DFT results

[hybrid DFT (HSE06)] ordered In0.5Al0.5Sb in P-4m2, tetragonal, lattice parameters set to GaAlSb2 values: calculated smallest direct gap = 1.707 eV
[PBE+D3(BJ)] beta-zirconium chloronitride, under an applied pressure of 6 GPa (remark: without LO-TO splitting): highest phonon wavenumber at q = 0 (without LO–TO splitting) = 627 cm⁻¹ [experiment: ZrNCl (R-3m) at ambient pressure: highest zone-centre phonon = 601 cm⁻¹ (Raman scattering)]
[optB86b-vdW] rhodium aluminide in P3m1, trigonal: near-Fermi-level density of states (DOS, window half-width ≈ 0.2 eV) = 0.711 states/eV per atom, mean Fermi velocity ⟨vF⟩ = 4.648 10⁵ m/s
[DFT (PBEsol)] zinc-blende AlP in F-43m, at 1.5 GPa: volume per atom = 20.1 Å³ per atom
[PET-OMat-S (machine-learned potential)] CaMg2As2 in P-3m1, trigonal, under an applied pressure of 1 GPa: volume per atom = 23.3 Å³ per atom [experiment: CaMg2As2 (P-3m1) at ambient pressure: volume = 23.26 Å³/atom (diffraction)]
[DFT (LDA)] cubic strontium difluoride in Fm-3m, cubic: arithmetic mean of the Voigt and Reuss shear moduli = 37.88 GPa, Young's modulus (Voigt–Reuss–Hill average) = 99.02 GPa, elastic modulus C11 = 139.8 GPa, elastic modulus C12 = 58.27 GPa, elastic modulus C44 = 36.07 GPa, Poisson's ratio νH in the Hill approximation = 0.307 [experiment: shear modulus = 34.6 GPa (300 K, Hill average of single-crystal elastic constants), Young's modulus = 89.91 GPa (single crystal), C11 = 123.5 GPa (fluorite, single crystal, 300 K, ultrasonic), C12 = 43.05 GPa (fluorite, single crystal, 300 K, ultrasonic), C44 = 31 GPa (single crystal), Poisson's ratio = 0.29 (cubic, polycrystal, 293 K)]
[DFT (PBEsol)] Ag2Cd in R-3m, rhombohedral, lattice parameters set to Ag2In values (remark: doubtful): mean Fermi velocity ⟨vF⟩ = 11.55 10⁵ m/s
[PET-OMAD-S (machine-learned potential)] cubic barium tin oxide: B0 = 146 GPa [experiment: bulk modulus = 145.87 GPa (cubic, ceramic, 298 K, about 95% dense, derived from measured E and G)]